Crystal, Symmetry, System, Method, Remark, Result, measured
tin magnesium oxide SnMgO₂, -, "2D sheet, uniaxial ε = -3% along the shortest lattice translation", DFT-r2SCAN, -, energy difference ΔE with respect to the unstrained lattice 3.924 meV/atom; uniaxial stress as force per unit width (positive for tension) -0.972 N/m, -
zirconium(IV) silicate (ZrSiO₄), "I4₁/amd, tetragonal", (100) in-plane biaxial strain of +1%, HSE06@PBE, -, calculated bandgap energy 6.75 eV, unstrained ZrSiO4 (I41/amd): band gap 7.1 eV (estimate from synchrotron-excited luminescence spectra)
Zr2NbAl9, C2/m, -, DFT-r2SCAN, -, mass per unit volume 4.262 g/cm^3; average nearest-neighbor distance 2.738 Å; cell parameter a 14.13 Å; length of lattice vector b 5.514 Å; unit cell dimension c 5.218 Å; β angle of the conventional unit cell 96.84 degrees, -
MoWS₂Se₂, "P6̄m2, hexagonal", "(0001) biaxial strain, ε_∥ = +1%, ε_⊥ = 0", GFN1-xTB (tight binding), doubtful: it relaxed to a cell whose proportions differ from the given one's by over 8%, lowest zone-center optical phonon frequency (negative if imaginary) 22.58 cm-1, -
In4Te2SeS, P3m1, "-1.5% biaxial strain in the (0001) plane, other dimensions held", CHGNet 0.3.0+D3(BJ) (machine-learned potential), doubtful: it relaxed to a cell whose proportions differ from the given one's by over 8%, energy difference ΔE with respect to the unstrained lattice 1.788 meV/atom; average in-plane stress (tensile positive) -0.586 GPa, -
tantalum niobium carbide TaNb₂C₃, "Immm, orthorhombic", (001) in-plane biaxial strain of -2%, DFT (LDA), -, DOS within ~0.2 eV of E_F 0.319 states/eV per atom; energy difference ΔE with respect to the unstrained lattice 19.70 meV/atom; average in-plane stress (tensile positive) -14.98 GPa, -
tungsten triselenide (WSe₃), "P6/mmm, hexagonal", -, HSE03, -, calculated bandgap energy 0.00 eV, -
strontium titanium lead oxide Sr₂TiPbO₆, "Amm2, orthorhombic", under 12 GPa, DFT-PBE, -, average volume per atom 13.1 A^3/atom, -
hafnium platinum germanide HfPtGe₂, "Pmn2₁, orthorhombic", (001) in-plane biaxial strain of -1%, DFT-r2SCAN, -, DOS within ~0.2 eV of E_F 0.346 states/eV per atom; energy difference ΔE with respect to the unstrained lattice 2.241 meV/atom; average in-plane stress (tensile positive) -2.022 GPa, -
MgCd2ZnTe4, Pm, at 1.5 GPa, DFT-r2SCAN, -, largest Zn–ligand distance in the first coordination shell 2.680 Å; ΔV/V -3.284 %, -
gallium aluminum antimonide Ga₂AlSb₃, "P3m1, trigonal", (101̄0) in-plane biaxial strain of -1%, HSEsol, -, calculated bandgap energy 0.74 eV, -
sodium lithium iron arsenide NaLiFe₂As₂, "P4mm, tetragonal", -, MACE-MPA-0 (machine-learned potential), -, lowest zone-center optical phonon frequency (negative if imaginary) 93.92 cm-1, -
tantalum titanium nitride TaTi₃N₄, "P3̄m1, trigonal", -, DFT-PBE, -, formation energy -1.33 eV atom⁻¹, -
hexagonal tungsten mononitride, "P6̄m2, hexagonal", -, DFT-PBEsol, -, average volume per atom 10.1 A^3/atom, volume 10.23 Å³/atom (diffraction)
gallium telluride Ga₇Te₁₀, "R32, rhombohedral", (0001) in-plane biaxial strain of -1%, DFT-PBE, -, cell parameter a 14.56 Å; unit cell dimension c 18.23 Å; mass per unit volume 5.249 g/cm^3; average nearest-neighbor distance 2.631 Å; minimum first-shell coordination distance d_min of Te 2.589 Å; largest Te–ligand distance in the first coordination shell 2.708 Å, "unstrained Ga7Te10 (R32): a = 14.323, c = 17.855 Å (diffraction)"
cadmium manganese telluride CdMnTe₂, "P3̄m1, trigonal", -, DFT-PBE, not the ground state, average volume per atom 26.8 A^3/atom, -